DD-r²SCANH run on BaZrO3 (I4/mcm), +6.75% shear strain between [100] and [001] finished: strong-absorption onset (α = 10 μm⁻¹) = 6.049 eV, reflectance at 589 nm = 12.35 %, real part of the complex refractive index at 589 nm = 2.084, k at 589 nm = 0.000, real part of the complex refractive index at 193 nm = 2.719, k at 193 nm = 0.326
r²SCAN run on V2MoCoIr2Si3 (Amm2) finished: net spin moment = 0.5 μ_B/atom
vdW-DF-C09 run on cubic barium metaplumbate (Pm3̄m) finished: formation energy per atom = -2.0 eV per atom
PET-OMat-S (machine-learned potential) run on Na₂H₂Te (C2/c) finished: compression modulus = 18 GPa
PET-OMAD-S (machine-learned potential) run on Cd₃HgS₄ (Amm2), -1.5% biaxial strain in the (010) plane finished: ΔE vs. the undeformed cell = 3.026 meV atom⁻¹, avg. in-plane stress (+ = tension) = -1.230 GPa
MGGAC run on MnWC₂ (P6₃/mmc), on the lattice of MnWN2 (remark: doubtful) finished: spin polarisation of the electronic states near the Fermi level = 11.04 %
r²SCAN0 run on orpiment (arsenic trisulfide) (P2₁/c), +2% biaxial strain in the (010) plane finished: calculated direct band gap = 3.892 eV; vs experimental value: unstrained As2S3 (phase not stated): smallest direct gap 2.8 eV (single crystal, absorption)
r²SCAN run on PtRu₈ (I4/mmm) finished: single-crystal elastic constant C33 = 521.0 GPa, single-crystal elastic constant C44 = 255.3 GPa, Poisson's ratio νH in the Hill approximation = 0.242, polycrystalline longitudinal elastic wave velocity vl = 6.639 km/s, polycrystalline shear wave velocity = 3.871 km/s, θD from elastic constants = 534.0 K
HSE run on Ti2MnNi2CoAl2 (P-4m2) finished: formation energy per atom = -0.3 eV per atom
WC run on La₃Ga₄Sn₂ (C2/m) finished: DOS near EF (about ±0.2 eV) = 0.358 states/eV per atom
GGA-PBEsol run on La₂AuZnSi₂ (P6̄m2) finished: DOS near EF (about ±0.2 eV) = 0.901 states/eV per atom
MS-B86bl run on MnCo₂Pb (Fm3̄m), +1.5% uniaxial strain along [001], other dimensions held finished: net spin moment = 1.3 μ_B/atom
r²SCAN run on KTaN2 (Fd-3m) finished: average electron effective mass = 0.46 mₑ
N12 run on CH4N2Se (P21212), at 2 GPa (remark: doubtful) finished: hole effective mass (harmonic mean over directions) = 1.071 mₑ
GGA-PBEsol run on Zn₂MoO₅ (C2) finished: formation energy per atom = -1.6 eV per atom
GGA-PBEsol run on AuAgPd₂In₂ (P3m1), +3% biaxial strain in the (0001) plane finished: calculated bandgap = 0.0 eV
GGA-PBEsol run on Ba₂CN₂Cl₂ (C2/m) (remark: doubtful) finished: hole effective mass (harmonic mean over directions) = 4.973 mₑ
r²SCAN0 run on Hf₃PtSe₈ (P1), P1 order (remark: doubtful: a label or description may not fit the structure that was computed) finished: calculated bandgap = 1.6 eV
r²SCAN run on Mg₃Hg₂STe₄ (R3m) finished: compression modulus = 41 GPa
GGA-PBEsol run on Ga₄GeSb₂Te (Fmm2), Fmm2 order finished: atomic volume = 28 Å³ per atom
rVV10 run on C₆Cl₂N₂S₄ (P2₁/c) finished: atomic volume = 16 Å³ per atom; vs experimental value: volume 16.90 Å³/atom (293 K, diffraction)
r²SCAN run on W₄Cr₃ (R3̄m) finished: DOS near EF (about ±0.2 eV) = 0.562 states/eV per atom
HSE run on Ti₁₂CO₃N₂ (Cmm2) finished: atomic volume = 12 Å³ per atom
PET-OMat-S (machine-learned potential) run on MnPd₄CuGa₂ (P4/mmm), at 3 GPa finished: atomic volume = 14 Å³ per atom
HSE run on MgZnS2 (P-4m2), -0.75% biaxial strain in the (001) plane finished: calculated direct band gap = 3.802 eV, ΔE vs. the undeformed cell = 0.627 meV atom⁻¹, avg. in-plane stress (+ = tension) = -0.565 GPa
LDA run on Cd₄SSeTe₂ (P4̄m2) finished: atomic volume = 29 Å³ per atom
PET-OMAD-S+D3(BJ) (machine-learned potential) run on Cs₄CdAs₂ (R3̄m) finished: single-crystal elastic constant C44 = 4.16 GPa, Poisson's ratio νH in the Hill approximation = 0.324, polycrystalline longitudinal elastic wave velocity vl = 2.254 km/s, polycrystalline shear wave velocity = 1.149 km/s, θD from elastic constants = 109.5 K
WC run on Ti₂Pd₂Co₂ZnAl (P4̄m2) finished: DOS near EF (about ±0.2 eV) = 0.503 states/eV per atom
vdW-DF-cx run on NiAu4 (Immm), on the lattice of PdAu4 finished: DOS near EF (about ±0.2 eV) = 0.620 states/eV per atom
r²SCAN run on Al2Cu (I4/mmm) finished: compression modulus = 111 GPa; vs experimental value: Al2Cu (I4/mcm): bulk modulus 117 GPa (powder, equation of state fit)
PET-MAD-S 1.6 (machine-learned potential) run on BeZnSeTe (R3m) finished: atomic volume = 23 Å³ per atom
revPBE0 run on C₄H₉P₇ (P2₁/m) finished: calculated direct band gap = 3.045 eV